Calculated properties

ZnCd2MgS2O2 (space group Amm2); DFT (PBE); cell length a 3.811 Å; lattice parameter b 8.785 Å; unit cell dimension c 9.359 Å; mass density 4.352 g/cm^3; average nearest-neighbor distance 2.145 Å; minimum nearest-neighbour distance 1.978 Å
1T-PtSSe; PBE+D3(BJ); cell length a 3.677 Å; unit cell dimension c 4.708 Å
magnesium zinc oxide (Mg3ZnO4) (space group Pmm2), +0.75% (010) biaxial strain ({0001} of the parent hexagonal lattice); DFT (PBEsol); cell length a 3.518 Å; lattice parameter b 4.208 Å; unit cell dimension c 6.070 Å
Ti3HfCN (space group Amm2), W substituting for Hf, site fraction 1/4; DFT (PBEsol); cell length a 3.094 Å; lattice parameter b 6.988 Å; unit cell dimension c 7.195 Å; mean dopant-site bond length (CN = 3) 2.121 Å; ΔV_atom/V_atom -1.856 %
cesium calcium tin bromide (Cs2CaSnBr6) (space group P4/mmm); DFT (PBE); cell length a 5.838 Å; unit cell dimension c 11.70 Å; mass density 3.764 g/cm^3; average nearest-neighbor distance 3.144 Å; mean bond length at the Ca site for 6-fold coordination 2.905 Å
Pb2TiNbO6 (space group P4/mmm); DFT (PBEsol); cell length a 3.984 Å; unit cell dimension c 7.962 Å
SnSi2CGe2 (space group P3m1); DFT (PBEsol); cell length a 3.798 Å; unit cell dimension c 9.349 Å; mass density 4.723 g/cm^3; average nearest-neighbor distance 2.193 Å; minimum nearest-neighbour distance 1.896 Å
scandium aluminum nitride (Sc2AlN3) (space group P2_1/m), Zn substituting for Al, site fraction 1/4; DFT-LDA; cell length a 4.376 Å; lattice parameter b 4.359 Å; unit cell dimension c 6.779 Å; mean dopant-site bond length (CN = 6) 2.240 Å; ΔV_atom/V_atom 1.095 %
alpha-PdBi2; DFT (PBEsol); cell length a 12.71 Å; lattice parameter b 4.255 Å; unit cell dimension c 5.644 Å; mass density 11.70 g/cm^3; average nearest-neighbor distance 2.837 Å; angle β between the conventional lattice vectors a and c 102.6 deg; vs measured: a = 12.75, b = 4.29, c = 5.67 Å (single crystal, single-crystal X-ray films, on the paper's own axes), density = 11.65 g/cm³ (α, X-ray density)
C (carbon) (space group R-3m), substitutional N atom (site 2 of 2), site fraction 1/64; rVV10; cell length a 2.468 Å; unit cell dimension c 20.66 Å; mean dopant-site bond length (CN = 3) 1.415 Å; ΔV_atom/V_atom -0.065 %
LiGaS2 (lithium thiogallate) (space group R3m), Br substituting for S (next to 3 Ga and 1 Li), 25% Br-doped; DFT (PBE); cell length a 4.016 Å; unit cell dimension c 20.15 Å; mean dopant-site bond length (CN = 4) 2.806 Å; ΔV_atom/V_atom 14.30 %
Sc2GaAlO6 (space group R3), Zr substituting for Sc (site 2 of 2), 1 in 8; DFT (PBEsol); cell length a 5.114 Å; unit cell dimension c 13.81 Å; mean dopant-site bond length (CN = 6) 2.126 Å; ΔV_atom/V_atom 0.971 %
half-Heusler MnNiSb (space group F-43m); DFT (PBE); cell length a 5.910 Å; vs measured: a = 5.915 Å (MgAgAs type)
GeBiSbTe4 (space group R3m); rVV10; cell length a 4.386 Å; unit cell dimension c 42.19 Å; mass density 6.477 g/cm^3; average nearest-neighbor distance 3.047 Å; mean spacing of neighbouring layers 14.06 Å
half-Heusler CoZrSb; DFT (PBEsol); cell length a 6.024 Å; vs measured: a = 6.068 Å (half-Heusler)
HfZr3 intermetallic (space group P6_3/mmc); DFT (PBEsol); cell length a 6.355 Å; unit cell dimension c 5.090 Å
indium gallium arsenide (InGa5As6) (space group P3m1); DFT (PBEsol); cell length a 4.038 Å; unit cell dimension c 20.03 Å; mass density 5.357 g/cm^3; average nearest-neighbor distance 2.470 Å; mean bond length at the Ga site for 4-fold coordination 2.466 Å
Re3MoS4Te4 (space group R3m), Bi substituting for Te (next to 3 Re), site fraction 1/8; DFT (PBE); cell length a 7.285 Å; unit cell dimension c 17.53 Å; mean dopant-site bond length (CN = 3) 2.899 Å; ΔV_atom/V_atom 1.065 %
Co3Ti3Ge2Si (space group P3), Pb substituting for Ge (next to 6 Co and 3 Ti), site fraction 1/6; r2SCAN meta-GGA; cell length a 6.083 Å; unit cell dimension c 3.839 Å; mean dopant-site bond length (CN = 9) 2.683 Å; ΔV_atom/V_atom 3.294 %
yttrium gold antimonide (Y3Au3Sb4) (space group I-43d), Hg substituting for Au, 16.7% Hg-doped; r2SCAN meta-GGA; cell length a 9.958 Å; mean dopant-site bond length (CN = 8) 2.997 Å; ΔV_atom/V_atom 1.600 %
scandium indium aluminum nitride (ScInAl2N4) (space group P2/m); DFT (PBEsol); cell length a 5.247 Å; lattice parameter b 3.058 Å; unit cell dimension c 5.324 Å; mass density 5.553 g/cm^3; average nearest-neighbor distance 2.108 Å; angle β between the conventional lattice vectors a and c 109.2 deg
Bi3SbTe6, As substituting for Te (site 4 of 6) in a sheet, site fraction 1/12; DFT (PBE); cell length a 4.363 Å; lattice parameter b 7.551 Å; vertical distance between the top and bottom atoms 7.557 Å; mean dopant-site bond length (CN = 6) 3.116 Å; change in the in-plane area per atom -1.307 %
indium aluminum arsenide (In2AlAs3) (space group P3m1); DFT (PBE); cell length a 4.264 Å; unit cell dimension c 20.95 Å
BN (boron nitride) (space group P-6m2), C substituting for N (site 2 of 2), 4.17% C-doped; rev-vdW-DF2; cell length a 2.519 Å; unit cell dimension c 6.463 Å; mean dopant-site bond length (CN = 3) 1.511 Å; ΔV_atom/V_atom 0.480 %
tantalum vanadium oxide (TaVO5) (space group P2_1/m); DFT (PBE); cell length a 3.967 Å; lattice parameter b 3.744 Å; unit cell dimension c 12.48 Å; mass density 5.586 g/cm^3; average nearest-neighbor distance 1.801 Å; angle β between the conventional lattice vectors a and c 90.11 deg
Sr2TiSnO6 (space group I4/m), Nb substituting for Ti, 1 in 4; DFT (PBE); cell length a 5.679 Å; unit cell dimension c 8.171 Å; mean dopant-site bond length (CN = 6) 1.994 Å; ΔV_atom/V_atom 1.841 %
titanium vanadium oxide (TiVO4) (space group Pmc2_1); DFT (PBEsol); cell length a 3.769 Å; lattice parameter b 8.710 Å; unit cell dimension c 5.830 Å; mass density 2.825 g/cm^3; average nearest-neighbor distance 1.816 Å; mean bond length at the Ti site for 5-fold coordination 1.890 Å
Pt3Ni3Sb2 (space group P-4m2); DFT (PBEsol); cell length a 3.851 Å; unit cell dimension c 7.851 Å
Fe3PdN (space group Pm-3m); DFT (PBE); cell length a 3.858 Å; mass density 8.324 g/cm^3; average nearest-neighbor distance 2.089 Å; mean bond length at the Fe site for 2-fold coordination 1.929 Å; vs measured: a = 3.866 Å (perovskite-like, M on 1a corner site)
gallium scandium aluminum nitride (GaSc2Al3N6) (space group Amm2), C substituting for N (site 4 of 6), site fraction 1/12; DFT (PBEsol); cell length a 4.313 Å; lattice parameter b 4.310 Å; unit cell dimension c 12.51 Å; mean dopant-site bond length (CN = 6) 2.131 Å; ΔV_atom/V_atom 1.119 %
corderoite (Hg3S2Cl2), As substituting for S, site fraction 1/8; r2SCAN meta-GGA; cell length a 9.100 Å; mean dopant-site bond length (CN = 3) 2.506 Å; ΔV_atom/V_atom 1.550 %
SnPtS2Se2 (space group C2/m); PBE+D3(BJ); cell length a 12.87 Å; lattice parameter b 3.684 Å; unit cell dimension c 6.381 Å; mass density 6.619 g/cm^3; average nearest-neighbor distance 2.486 Å; angle β between the conventional lattice vectors a and c 117.2 deg